Calculated properties

At the r²SCAN+U level, Na2MnO3 (C2/m, #12) shows a maximum local magnetic moment of 2.68 μB, a magnetisation μ0M of 0.00 T and an energy by which FM order is favored over the best competing order of -10 meV per magnetic atom.

According to r²SCAN+U, MnHfF6 (Fm-3m, #225) has a theoretical Eg of 5.2 eV.

According to r²SCAN+rVV10, LiTiCl4 (I-4m2) has a maximum local magnetic moment of 0.80 μB, a magnetisation μ0M of 0.00 T and an energy by which FM order is favored over the best competing order of -31 meV per magnetic atom.

According to DFT-HSE06, sapphire (Al2O3) has a formation energy of -3.2 eV atom⁻¹. Experimentally, it has a formation enthalpy of -399 kcal/mol (α, 298 K).

According to r²SCAN+U, NaNiF4 (Cmc2_1, #36) has a theoretical Eg of 0.8 eV.

At the DFT-r2SCAN level, KLi2NbO4 (Ama2) shows a theoretical density of 3.10 g cm⁻³, an energy relative to competing phases of 8 meV atom⁻¹ and an atomization energy per atom of 5.26 eV atom⁻¹.

At the DFT-r2SCAN level, MnSb2 (I4/mcm, #140) shows a formation energy of 0.0 eV atom⁻¹.

At the DFT-r2SCAN level, BaCu2O4 (I4_1/a, #88) shows a theoretical minimum direct band gap of 1.02 eV.

At the DFT-HSE06 level, TlCdF3 (R-3c) shows a magnetization M of 0.0 μB/atom.

At the DFT-r2SCAN level, Gd2Co3Be (R-3m, #166) shows a magnetization M of 1.8 μB/atom.

At the DFT-r2SCAN level, Mn2CoGa (P4_122, #91) shows a theoretical density of 7.57 g cm⁻³, an energy relative to competing phases of 77 meV atom⁻¹, an atomization energy per atom of 3.64 eV atom⁻¹ and a density of states at the Fermi energy of 0.52 per eV per atom.

At the r²SCAN+U level, Ca2TiReO6 (P2_1/c, #14) shows a formation energy of -2.9 eV atom⁻¹.

According to DFT-r2SCAN, NaCuV2O6 (R3, #146) has a theoretical density of 4.53 g cm⁻³, an energy relative to competing phases of 37 meV atom⁻¹ and an atomization energy per atom of 5.31 eV atom⁻¹.

At the r²SCAN+U+rVV10 level, VO (P-6m2, #187) shows a theoretical density of 5.58 g cm⁻³ and an energy relative to competing phases of 34 meV atom⁻¹. When VO (rock-salt, Fm-3m) is measured, the density is 5.758 g/cm³ (287 K).

At the DFT-HSE06 level, NaSrBr3 (R-3, #148) shows a theoretical Eg of 5.7 eV.

At the DFT-PBE level, Na2Fe3F8 (R3m, #160) shows a theoretical density of 3.54 g cm⁻³, an energy relative to competing phases of 52 meV atom⁻¹ and an atomization energy per atom of 4.20 eV atom⁻¹.

According to DFT-PBE, Dy3Cu4Ge4 (Immm, #71) has a theoretical density of 8.78 g cm⁻³, an energy relative to competing phases of -30 meV atom⁻¹ and a density of states at the Fermi energy of 0.21 per eV per atom.

According to DFT-HSE06, Cs2I5Br (Pm, #6) has a volume of 60 Å^3/atom.

According to r²SCAN+rVV10, RbNa5As2 (P-3m1) has a volume of 27 Å^3/atom.

According to DFT-r2SCAN, Li3GaAl2O6 (C2/m, #12) has a magnetization M of 0.0 μB/atom.

At the DFT-r2SCAN level, La2AgIn (P4/mmm) shows a theoretical density of 7.08 g cm⁻³, an energy relative to competing phases of 19 meV atom⁻¹, an atomization energy per atom of 3.73 eV atom⁻¹ and a density of states at the Fermi energy of 0.83 per eV per atom.

At the r²SCAN+rVV10 level, CsAgPdF4 (I-4m2) shows a magnetization M of 0.0 μB/atom.

According to DFT-r2SCAN, BaTiO3 (C2221) has a volume of 13 Å^3/atom. Experiment gives BaTiO3 (R3m) a volume of 12.85 Å³/atom (diffraction).

At the r²SCAN+U fit to orders, Monte Carlo level, BaFe2(PO4)2 (R-3) shows an antiferromagnetic ordering temperature T_N by total-energy mapping of 61 K.

At the DFT-r2SCAN level, CaMn2P2 (P-3m1, #164) shows a volume of 20 Å^3/atom.

At the DFT-HSE06 level, PdAl2S4 (I4/m, #87) shows a theoretical Eg of 2.9 eV.

According to DFT-HSE06, LiAlTe2 (I-42d) has a theoretical minimum direct band gap of 3.13 eV.

At the r²SCAN+U level, U5O13 (Pmmm, #47) shows a theoretical density of 7.19 g cm⁻³ and an energy relative to competing phases of 73 meV atom⁻¹. As measured, U5O13 (orthorhombic) has a density of 8.38 g/cm³.

At the DFT-r2SCAN level, Ba3TiTc2O9 (P6_3/mmc, #194) shows a volume of 13 Å^3/atom.

At the r²SCANh level, GaAl2P3 (P-4m2) shows a theoretical minimum direct band gap of 2.32 eV, a theoretical density of 2.94 g cm⁻³ and an energy relative to competing phases of 2 meV atom⁻¹.

At the DFT-PBE level, SrOs2P2 (I4/mmm, #139) shows a theoretical density of 9.31 g cm⁻³, an energy relative to competing phases of -57 meV atom⁻¹, an atomization energy per atom of 5.73 eV atom⁻¹ and a density of states at the Fermi energy of 0.39 per eV per atom.

According to DFT-r2SCAN, Li2PtBi (F-43m, #216) has a volume of 17 Å^3/atom.